Calculated properties

Formula	Space group	Case	Functional	Remark	Mean atomic volume [A^3/atom]	experiment
Zn2PBr	I-42d, tetragonal	-	PET-MAD-S 1.6 (machine-learned potential)	-	23.4	-
Ti3MoIr2	Cmmm, orthorhombic	(001) plane strained biaxially by +0.5%	DFT (PBEsol)	-	14.7	-
Sc2Ag3	I4/mmm, tetragonal	at p = 5 GPa	r2SCAN meta-GGA	-	18.3	-
Ba2GaAl	R3m	+4.5% biaxial strain in the (0001) plane	PET-OMat-S (machine-learned potential)	-	43.9	-
Cs3RbLi2P2	Pm, monoclinic	-	r2SCAN meta-GGA	-	34.6	-
orthorhombic SiS2	-	[100] axis strained uniaxially by +3%	rVV10	doubtful: it relaxed to a cell whose proportions differ from the given one's by over 8%	24.5	unstrained SiS2 (Ibam): volume = 24.65 Å³/atom (diffraction)
K2TiTeO6	Fm-3m	-	SevenNet-0 (machine-learned potential)	-	12.4	-
Sr3CuAg2As3	R32, rhombohedral	(10-10) plane strained biaxially by -2%	HSE12s	-	23.9	-